According to GGA-PBEsol, Cd2HgSSe2 (I-4m2, tetragonal) (remark: without LO-TO splitting) has a top zone-centre optical mode of 252 cm⁻¹.

According to GGA-PBEsol, nitratine (NaNO3) (R-3c) has a cell volume per atom of 12.4 Å3/atom. Experiment gives NaNO3 (R-3c) a volume of 12.48 Å³/atom (293 K, diffraction).

At the r²SCAN level, RuCu2Al (F-43m) shows a cell volume per atom of 12.6 Å3/atom.

At the rSCAN level, IrCuAl4 (I422, tetragonal) (remark: doubtful: it includes the strain energy of another functional's geometry) shows a formation energy of -0.44 eV/atom.

According to TASK, NaMgAs (P4/nmm, tetragonal) (biaxially strained by +2% in the (001) plane) has a calculated direct band gap of 3.120 eV.

According to GGA-PBEsol, Heusler TiRu2Al (Fm-3m, cubic) (remark: doubtful: the average over energy may be far from the value at the Fermi level itself, and can even change the other way) has a DOS within ~0.2 eV of EF of 0.909 states/eV per atom.

According to DFT-LDA, CaAl2Si2-type BaMg2As2 (P-3m1) has a calculated E_gap of 0.95 eV.

According to WC, WMo3N4 (P-6m2, hexagonal) has a DOS within ~0.2 eV of EF of 0.358 states/eV per atom.

According to r²SCAN, A15 V3Si (Pm-3n) (on the lattice of V3Co) has a calculated E_gap of 0.00 eV. When unstrained V3Si (Pm-3n) is measured, the band gap is 0 eV (a metal, no gap).

At the PET-OMAD-S (machine-learned potential) level, Al2PN (P-4m2, tetragonal) shows a shear modulus (VRH average) of 65.58 GPa, a Young's modulus (Voigt–Reuss–Hill average) of 167.0 GPa, a highest Γ-point phonon frequency of the simulation cell of 533.5 cm⁻¹, an alloy formation enthalpy from the F-43m parent compounds AlP and AlN of 259.9 meV/atom, a ν (Hill average) of 0.273 and a polycrystalline longitudinal elastic wave velocity vl of 8.696 km/s.

According to GGA-PBEsol, anatase TiO2 (I41/amd) (-1% biaxial strain in the (001) plane) has a harmonic mean of the directional hole effective masses of 1.437 m0, an E_strain of 2.044 meV/atom and an average of the two in-plane principal stresses (tension taken as positive) of -2.745 GPa. Experiment gives unstrained TiO2 (anatase, I41/amd) a hole mass of 0.8 m_e.

At the r²SCAN level, cubic zirconium monocarbide (biaxially strained by +3% in the (001) plane) shows a bulk resistivity at room temperature of 23.9 μΩ cm. When unstrained ZrC (Fm-3m) is measured, the resistivity is 43 μΩ cm (295 K, handbook value).

According to GGA-PBEsol, SnP3 (R-3m) has a cell volume per atom of 20.2 Å3/atom. When it is measured, the volume is 20.65 Å³/atom (diffraction).

At the WC level, zinc blende ZnSe (biaxially strained by +3% in the (110) plane) shows an E_strain of 13.97 meV/atom and an average of the two in-plane principal stresses (tension taken as positive) of 3.488 GPa.

According to PBE+rVV10L, hcp magnesium metal (P63/mmc, hexagonal) (biaxially strained by +4.5% in the (10-10) plane) has a DOS within ~0.2 eV of EF of 0.428 states/eV per atom, an average Fermi velocity of 9.841 10⁵ m/s, a free-carrier plasma energy averaged over all directions of 7.944 eV, a (ρλ)_avg over directions of 9.392 10⁻¹⁶ Ω m² and an average of the two in-plane principal stresses (tension taken as positive) of 2.272 GPa.

At the PBEsol+SOC level, zinc-blende CdSe (F-43m) shows a calculated direct band gap of 0.355 eV. Experimentally, it has a band gap of 1.7 eV (sphalerite, 300 K, direct).

According to PET-MAD-S 1.6 (machine-learned potential), bcc tantalum metal has a cell volume per atom of 18.1 Å3/atom. In the lab, it shows a volume of 18.06 Å³/atom (diffraction).

According to GGA-PBEsol, AuGa2 (Fm-3m, cubic) has a bulk resistivity at room temperature of 9.6 μΩ cm. Measurements on it find a resistivity of 12.9 μΩ cm (293 K, quoted from Jan and Pearson).

According to GGA-PBEsol, BeZnS2 (P3m1, trigonal) has a calculated E_gap of 2.95 eV.

At the r²SCAN level, MoTaW2 (P4/mmm, tetragonal) (remark: without LO-TO splitting) shows a top zone-centre optical mode of 234 cm⁻¹.

At the PET-OMat-S (machine-learned potential) level, BaZn (Pm-3m, cubic) shows a formation energy of -0.18 eV/atom.

According to MS2, frankdicksonite (barium difluoride) ([110] axis strained uniaxially by -1.5%) has an electron effective mass of 0.50 m0.

According to AM05, AgRu3 (I4/mmm, tetragonal) has a DOS within ~0.2 eV of EF of 1.268 states/eV per atom and an average Fermi velocity of 3.726 10⁵ m/s.

At the PET-OMAD-S (machine-learned potential) level, La4P3Te (Pm-3m, cubic) shows a formation energy of -1.39 eV/atom.